Q: What does HSE12s give for Ag8Ge in C2/m?
A: The calculated band gap is 0.0 eV.

Task: estimate the HSEsol result for the (001) surface of AuZn5 in P21/m (11.3 Å film).
Answer: calculated band gap 0.0 eV

Q: What does r2SCAN+D3(BJ) give for SrPdZn in Pnma?
A: The calculated band gap is 0.0 eV.

Task: estimate the DFT-HSE06 result for the (001) facet of SnS in P2_12_12_1 (13.9 Å film).
Answer: calculated band gap 1.6 eV
Experimentally, bulk SnS (Pnma) has a band gap of 1.06 eV (single crystal, XPS and inverse photoemission).

Task: estimate the DFT-PBEsol result for Ag2HgSiOTe2Se in Cm.
Answer: calculated band gap 0.3 eV

Q: What does DFT-r2SCAN give for Sr2Ga2Al in C2/m?
A: The calculated band gap is 0.0 eV.

Q: What does DFT-PBEsol give for the (11-20) facet of AlNbC2 in R-3m (7.8 Å film)?
A: The calculated band gap is 0.0 eV.

Task: estimate the DFT-HSE06 result for the (101) facet of Sc2Ge in P4/nmm (10.6 Å film).
Answer: calculated band gap 0.0 eV

Q: What does HLE16 give for the (010) surface of BaAgBiTe3 in P21/m (6.8 Å film)?
A: The calculated band gap is 1.2 eV.

Task: estimate the DFT-HSE06 result for AuBe5-type HfNi5.
Answer: calculated band gap 0.0 eV

Q: What does DFT-r2SCAN give for the (111) facet of Ti6CSb2 in Fm-3m (19.1 Å film)?
A: The calculated band gap is 0.0 eV.

Q: What does HISS give for the (11-20) surface of Y2NiZnO6 in R-3 (5.4 Å film)?
A: The calculated band gap is 2.6 eV.